orthorhombic perovskite CaIrO3 was studied in DFT-r2SCAN, where its bulk modulus equals 130 GPa. As measured, it has a bulk modulus of 198 GPa (single crystal, single-crystal compression to 8 GPa).

Within DFT-r2SCAN, triclinic Au6 Cu1 In1 Ni1 (P1, No. 1) is found to have a formation energy of -0.02 eV/atom.

Within DFT-HSE06, orthorhombic Cl3 Ge1 Tl1 (P212121, No. 19) is found to have a calculated band gap of 4.17 eV.

Within r²SCAN+rVV10, cubic Ga1 In3 Nb4 Pt4 (110) (P-43m, No. 215) is found to have a work function of 4.40 eV.

monoclinic Se2 Si1 (C2/c, No. 15) was studied in r²SCAN+D4, where its magnetic moment equals 0.00 μB/atom.

Within DFT-r2SCAN, cubic Rh1 Sb1 Se1 (P213, No. 198) is found to have a volume of 20.1 Å³/atom.

trigonal Be3 Ni1 Pt2 (10-12) (P-3m1, No. 164) was studied in DFT-r2SCAN, where its surface energy equals 1.96 J/m2.

cubic Ba1 K1 O6 Sc1 W1 (100) (F-43m, No. 216) was studied in DFT-r2SCAN, where its ionization potential equals 4.34 eV.